Calculated properties

Task: estimate the evGW@r2SCAN result for In2GaBNP3 (P1) (+2% biaxial strain in the (010) plane).
Answer: calculated E<sub>g</sub> 0.67 eV

Task: estimate the HSE06@PBE result for MgZn2S3 (I-4m2).
Answer: calculated E<sub>g</sub> 3.65 eV

Q: What does TPSS give for SrSO<sub>3</sub> (No. 11)?
A: The calculated E<sub>g</sub> is 4.63 eV.

Q: What does DFT-HSE06 give for Rb<sub>2</sub>MgPo<sub>2</sub> (No. 72)?
A: The calculated E<sub>g</sub> is 2.15 eV.

Task: estimate the LAK result for In<sub>4</sub>AlP<sub>2</sub>Sb<sub>3</sub> (No. 44) (fixed In<sub>4</sub>AlAs<sub>2</sub>Sb<sub>3</sub> cell).
Answer: calculated E<sub>g</sub> 0.43 eV

Q: What does DFT-HSE06 give for In<sub>2</sub>Ga<sub>3</sub>As<sub>2</sub>Sb<sub>3</sub> (No. 160) (fixed In<sub>2</sub>Ga<sub>3</sub>P<sub>2</sub>Sb<sub>3</sub> cell)?
A: The calculated E<sub>g</sub> is 0.00 eV.

Task: estimate the MS1 result for YSiO (R-3m).
Answer: calculated E<sub>g</sub> 0.95 eV

Task: estimate the r2SCAN+D3(BJ) result for alpha-CO (P213) (at 1 GPa).
Answer: calculated E<sub>g</sub> 6.13 eV

Task: estimate the DFT-HSE06 result for the yttrium zirconium sulfide Y<sub>2</sub>Zr<sub>2</sub>S<sub>7</sub> (No. 12).
Answer: calculated E<sub>g</sub> 2.57 eV

Task: estimate the DFT-HSE06 result for intermetallic Co<sub>4</sub>RhNiAl<sub>6</sub> (No. 44).
Answer: calculated E<sub>g</sub> 0.00 eV

Task: estimate the WC result for Ba3Sc2Bi4 (C2/m) (+1.5% biaxial strain in the (100) plane, other dimensions held).
Answer: calculated E<sub>g</sub> 0.41 eV

Task: estimate the DFT-HSE06 result for Ca<sub>3</sub>PSb (No. 59).
Answer: calculated E<sub>g</sub> 1.32 eV

Q: What does DFT-HSE06 give for Pb<sub>3</sub>Sn<sub>3</sub>S<sub>4</sub>Se<sub>2</sub> (No. 156) (under uniaxial strain of -2% in the [11-20] direction) (remark: doubtful: the cells may differ in a second way, such as a distortion that only some of them made, so their differences needn't come from the stated change)?
A: The calculated E<sub>g</sub> is 0.34 eV.

Q: What does ωB97X give for tetragonal LaVO<sub>4</sub> (under uniaxial strain of +2% in the [100] direction)?
A: The calculated E<sub>g</sub> is 9.54 eV.
As measured, unstrained LaVO4 (monoclinic monazite, P21/c) has a band gap of 3.4 eV (powder, 300 K, diffuse reflectance).

Task: estimate the DFT-HSE06 result for the ruthenium platinum nickel silicide RuPt<sub>4</sub>NiSi<sub>4</sub> (No. 38) (under uniaxial strain of -0.5% in the [100] direction).
Answer: calculated E<sub>g</sub> 0.00 eV

Q: What does revM06 give for C34H30N4S2 (P-1) (at 2 GPa) (remark: doubtful: the step to a band edge, which was taken from another method's bands, may not hold here)?
A: The calculated E<sub>g</sub> is 1.83 eV.